Compound; Space group; System; Method; Remark; Result; expt.
K2Sn4SeS7; P1; -; r2SCAN; doubtful; hole mass (harmonic mean over directions) 2.616 m_e; -
BaPdGa; -; slab cut parallel to the (110) plane, slab thickness of about 10 Å, indexed in the ordered cell, Ba atoms nearest the surface replaced with Ca; HSE06; -; computed band gap 0.0 eV; -
VMo2NbS8; Cm; -; vdW-DF-C09; -; density of states within about 0.4 eV of the Fermi level 0.553 states/eV per atom; -
Co4V2Si3Ge; Amm2; -; HSE06; doubtful: the cells may be in different spin or electronic states, so their differences needn't come from the stated change; "density of states within about 0.4 eV of the Fermi level 0.217 states/eV per atom; spin polarisation near the Fermi level -58.27 %; largest spin moment on one atom 2.329 μB; energy of mixing from Co2VSi2 and Co2VGe2 in the I4/mmm structure -76.83 meV/atom"; -
VW2GeSi5; I4mm; -; PET-OMat-S (machine-learned potential); -; "shear modulus (Hill average) 143.8 GPa; Young's modulus (Hill average) 344.2 GPa; elastic constant C11 320.8 GPa; elastic constant C12 148.8 GPa; elastic constant C13 93.57 GPa; elastic constant C33 391.2 GPa"; -
FrAgSnCl2F4; C2; -; HSE06; -; volume 27 Å³ per atom; -
AsP; P21/m; 2D sheet, 2 layers thick; r2SCAN+D4; -; computed smallest direct gap 1.274 eV; bulk P0.5As0.5 (alloy, Cmce): band gap = 0.26 eV (absorption edge from polarised infrared reflection)
MoMnIr2; P4/mmm; neutral Mo vacancy, 32-atom cell; r2SCAN; doubtful; "density of states within about 0.4 eV of the Fermi level 0.693 states/eV per atom; spin polarisation near the Fermi level -16.76 %; net spin moment of the cell 14.47 μB; largest spin moment on one atom 3.037 μB"; -